Calculated properties

Q: What does GGA-PBEsol give for B4 ZnO?
A: The Voigt–Reuss–Hill shear modulus is 40.71 GPa, the Hill-averaged Young's modulus is 111.7 GPa, the elastic stiffness c11 is 204.7 GPa, the elastic stiffness c12 is 124.3 GPa and the elastic stiffness c13 is 110.3 GPa.
In the lab, ZnO (P63mc) shows a shear modulus of 44.2 GPa, a Young's modulus of 122 GPa (hexagonal, polycrystal, 293 K), a C11 of 209.7 GPa (zincite, single crystal, 298 K), a C12 of 120 GPa (zincite, single crystal, 298 K) and a C13 of 105.1 GPa (single crystal, 300 K).

Q: What does PET-OMat-S (machine-learned potential) give for rhombohedral Li3Nb2Ir3B (R3m)?
A: The Voigt–Reuss–Hill shear modulus is 51.81 GPa, the Hill-averaged Young's modulus is 141.4 GPa, the elastic stiffness c11 is 299.3 GPa, the elastic stiffness c12 is 119.3 GPa, the elastic stiffness c13 is 117.4 GPa and the elastic stiffness c33 is 267.6 GPa.

Task: estimate the MACE-MPA-0+D3(BJ) (machine-learned potential) result for orthorhombic Mo3WS8 (Imm2).
Answer: Voigt–Reuss–Hill shear modulus 42.74 GPa, Hill-averaged Young's modulus 107.5 GPa and Hill-averaged Poisson ratio 0.257

Q: What does GGA-PBEsol give for trigonal LiInTe2 (P3m1) (remark: doubtful)?
A: The Voigt–Reuss–Hill shear modulus is 8.47 GPa, the Hill-averaged Young's modulus is 22.77 GPa, the elastic stiffness c11 is 43.82 GPa, the elastic stiffness c12 is 26.52 GPa, the elastic stiffness c13 is 12.76 GPa and the elastic stiffness c33 is 34.08 GPa.

Task: estimate the SevenNet-0 (machine-learned potential) result for monoclinic In2Ga3Al3N8 (Cm).
Answer: Voigt–Reuss–Hill shear modulus 82.77 GPa and Hill-averaged Young's modulus 214.4 GPa

Task: estimate the MACE-MPA-0 (machine-learned potential) result for tetragonal CrFe2CoNi8 (P4/mmm).
Answer: Voigt–Reuss–Hill shear modulus 106.0 GPa, Hill-averaged Young's modulus 270.9 GPa, elastic stiffness c11 297.3 GPa, elastic stiffness c12 157.3 GPa, elastic stiffness c13 151.6 GPa and elastic stiffness c33 319.2 GPa

Q: What does PET-OMat-S (machine-learned potential) give for Ta2NbP3 (P-3m1)?
A: The Voigt–Reuss–Hill shear modulus is 72.32 GPa, the Hill-averaged Young's modulus is 190.8 GPa, the elastic stiffness c11 is 267.6 GPa, the elastic stiffness c12 is 109.7 GPa, the elastic stiffness c13 is 148.6 GPa and the elastic stiffness c33 is 233.5 GPa.

Task: estimate the GGA-PBE result for wurtzite HgSe.
Answer: Voigt–Reuss–Hill shear modulus 13.44 GPa, Hill-averaged Young's modulus 36.46 GPa, elastic stiffness c11 61.78 GPa, elastic stiffness c12 36.69 GPa, elastic stiffness c13 28.00 GPa and elastic stiffness c33 71.31 GPa
As measured, HgSe (F-43m) has a shear modulus of 14.8 GPa (isotropic average of measured elastic constants).

Task: estimate the PET-OMat-S (machine-learned potential) result for TaNb4C5 (R-3m).
Answer: Voigt–Reuss–Hill shear modulus 159.1 GPa, Hill-averaged Young's modulus 403.5 GPa, elastic stiffness c11 491.3 GPa, elastic stiffness c12 172.3 GPa, elastic stiffness c13 206.4 GPa and elastic stiffness c33 459.1 GPa

Task: estimate the MACE-MPA-0 (machine-learned potential) result for monoclinic Ga4AlBP6 (Cm).
Answer: Voigt–Reuss–Hill shear modulus 40.95 GPa and Hill-averaged Young's modulus 105.3 GPa

Task: estimate the GGA-PBEsol result for trigonal Se (P3_121).
Answer: Voigt–Reuss–Hill shear modulus 19.63 GPa, Hill-averaged Young's modulus 48.06 GPa, elastic stiffness c11 36.97 GPa, elastic stiffness c12 10.43 GPa and elastic stiffness c13 28.63 GPa
In the lab, it shows a shear modulus of 6.46 GPa (gray), a Young's modulus of 24 GPa, a C11 of 18.7 GPa (hexagonal, single crystal, 300 K), a C12 of 6.6 GPa (single crystal) and a C13 of 26.2 GPa (hexagonal, single crystal, 300 K).

Q: What does PBE+D3(BJ) give for rhombohedral NaAsSe2 (R-3m)?
A: The Voigt–Reuss–Hill shear modulus is 29.89 GPa, the Hill-averaged Young's modulus is 74.01 GPa, the elastic stiffness c11 is 99.52 GPa, the elastic stiffness c12 is 23.22 GPa and the elastic stiffness c13 is 28.34 GPa.

Q: What does PET-MAD-S 1.6 (machine-learned potential) give for AlB4As5 (R3m)?
A: The Voigt–Reuss–Hill shear modulus is 87.87 GPa, the Hill-averaged Young's modulus is 207.7 GPa, the elastic stiffness c11 is 224.7 GPa, the elastic stiffness c12 is 39.41 GPa, the elastic stiffness c13 is 43.54 GPa and the elastic stiffness c33 is 282.9 GPa.

Q: What does PET-OMat-S (machine-learned potential) give for orthorhombic InGaAsSb (Pmm2)?
A: The Voigt–Reuss–Hill shear modulus is 25.28 GPa and the Hill-averaged Young's modulus is 63.93 GPa.

Q: What does CHGNet 0.3.0 (machine-learned potential) give for CsCl-type LiPb?
A: The Voigt–Reuss–Hill shear modulus is 4.19 GPa, the Hill-averaged Young's modulus is 12.05 GPa, the elastic stiffness c11 is 33.10 GPa, the elastic stiffness c12 is 30.98 GPa, the elastic stiffness c44 is 9.47 GPa and the Hill-averaged Poisson ratio is 0.437.

Q: What does PET-MAD-S 1.6 (machine-learned potential) give for monoclinic PbGe4Se2Te3 (Cm)?
A: The Voigt–Reuss–Hill shear modulus is 19.31 GPa, the Hill-averaged Young's modulus is 47.07 GPa, the Hill-averaged Poisson ratio is 0.219, the polycrystalline longitudinal sound velocity is 2.946 km s⁻¹, the aggregate shear-wave velocity V_S is 1.767 km s⁻¹ and the Θ_D (elastic) is 191.9 K.